Compound, Space group, Case, Functional, Remark, Result, observed
SnMgO2, I4mm, -, r2SCAN+D3(BJ), -, atomic volume 16.7 Å³ per atom, -
Zn4MgHf, Pmma, "(001)-plane biaxial strain: +1.5%, cell clamped out of plane", PET-MAD-S 1.6 (machine-learned potential), -, strain energy E_s 4.554 meV atom⁻¹; ⟨σ_∥⟩ (tension positive) 2.940 GPa, -
ordered Ba0.5Sr0.5HfO3, Fm-3m, P = 7.5 GPa, PBEsol, -, theoretical E_gap 3.61 eV, -
ordered KTa0.5Nb0.5S3, P4/m, P = 6 GPa, MACE-MPA-0 (machine-learned potential), -, atomic volume 21.3 Å³ per atom, -
monoclinic HfO2, P21/c, ε_biax = +3% in the (001) plane, PBEsol, -, maximum distance from Hf to its first-shell neighbors 2.285 Å; strain perpendicular to the (001) plane -2.456 %, -
WMoCo6, P-6m2, -, PET-OMat-S (machine-learned potential), -, modulus of rigidity (Hill average) 131.9 GPa; Young's modulus E in the Hill approximation 334.8 GPa; elastic stiffness constant C11 433.3 GPa; elastic stiffness constant C12 166.2 GPa; elastic stiffness constant C13 129.7 GPa; elastic stiffness constant C33 460.4 GPa, -
ordered InP0.5As0.5, P-4m2, ε_biax = -2% in the (100) plane, GFN1-xTB (tight binding), -, strain energy E_s 6.062 meV atom⁻¹; ⟨σ_∥⟩ (tension positive) -1.768 GPa, -
ordered Mg0.4Zn0.6O, Imm2, ε_biax = -0.5% in the (010) plane, PBEsol, -, conduction-band effective mass 0.24 m_e, -
α-GeS, -, ε_biax = -1% in the (100) plane, rev-vdW-DF2, -, lattice constant a 10.60 Å; b-axis length 3.648 Å; lattice constant c 4.234 Å; ρ 4.246 g/cm3; mean NN distance 2.457 Å; distance from sulfur to the closest atom in its first coordination shell 2.457 Å, "GeS (Pnma): a = 10.44, b = 3.65, c = 4.3 Å (diffraction, on the paper's own axes); unstrained GeS (orthorhombic, Pnma): density = 4.24 g/cm³"
R8 Ge, -, ε_biax = +2.4% in the (0001) plane, PBE, -, atomic volume 22.3 Å³ per atom, "unstrained Ge (Fd-3m): volume = 22.64 Å³/atom (298 K, diffraction)"
NiCo3Si8, R-3m, -3% uniaxial deformation along [1-100], PBE, -, electronic density of states near the Fermi level (within about 0.4 eV) 0.273 states/eV per atom; strain energy E_s 7.405 meV atom⁻¹; stress along the uniaxial loading direction (positive for tension) -6.124 GPa, -
B2Al3AsSb4, Imm2, -, PBE, -, ΔE_f 0.19 eV per atom, -
Zr2LaKO6, P4/mmm, -, r2SCAN, -, modulus of rigidity (Hill average) 89.30 GPa; Young's modulus E in the Hill approximation 227.8 GPa; elastic stiffness constant C11 312.5 GPa; elastic stiffness constant C12 73.17 GPa; elastic stiffness constant C13 102.4 GPa, -
monoclinic InSe, -, ε_biax = +1.5% in the (010) plane, PBE+D3, doubtful: it relaxed to a cell whose proportions differ from the given one's by over 8%; without LO-TO splitting, ω_max(Γ) 211 cm^-1, "unstrained InSe (gamma (layered), R3m): highest zone-centre phonon = 227 cm⁻¹ (Raman)"
CoI2, C2/m, -, optB88-vdW, doubtful: the cell's symmetry or starting geometry may have kept it from a lower structure, magnetic moment per atom 0.04 μ_B/atom, -
BiCdMg2Cl3, P4/mmm, -, PET-OMAD-S (machine-learned potential), -, modulus of rigidity (Hill average) 23.30 GPa; Young's modulus E in the Hill approximation 58.82 GPa; elastic stiffness constant C11 78.52 GPa; elastic stiffness constant C12 15.51 GPa; elastic stiffness constant C13 22.52 GPa; elastic stiffness constant C33 96.33 GPa, -